DFT results

When Sr4MgZnSb3As (space group Cm) is calculated with r2SCAN, the volume is 32.1 Å^3/atom.
When Zr2SnGe (space group Pmc21) is calculated with r2SCAN, the volume is 20.9 Å^3/atom.
When Mn2AgAuCu2Al2 (space group P-4m2) is calculated with PET-OMat-S (machine-learned potential), the volume is 14.7 Å^3/atom.
We ran PBEsol on LuTaN2O (space group Fmmm) and found that its volume is 11.9 Å^3/atom.
When Na2SiN2 (space group C2/m) is calculated with LDA, the volume is 14.5 Å^3/atom.
In the lab, BaF2 (Fm-3m) shows a volume of 19.86 Å³/atom (diffraction). We ran r2SCAN on cubic barium fluoride and found that its volume is 19.8 Å^3/atom.
When the scandium rhodium zinc boride Sc2Rh4Zn2B (space group I4/mmm) is calculated with MACE-MPA-0 (machine-learned potential), the volume is 14.5 Å^3/atom.
We ran PET-OMat-S (machine-learned potential) on the Ta-W-Mo compound TaW2Mo2 (space group R-3m) and found that its volume is 16.4 Å^3/atom.
When Ru2Ni2Cu (space group I4/mmm) is calculated with PET-OMat-S (machine-learned potential), the volume is 12.3 Å^3/atom.
We ran PET-OMat-S (machine-learned potential) on Pd8Si2P (space group C2/m) and found that its volume is 14.7 Å^3/atom.
When Ti2TaCo3 (space group Imma) is calculated with PET-OMat-S (machine-learned potential), the volume is 13.4 Å^3/atom.
We ran PBEsol on Na2Li2V4SeS7 (space group Cm) and found that its volume is 15.2 Å^3/atom.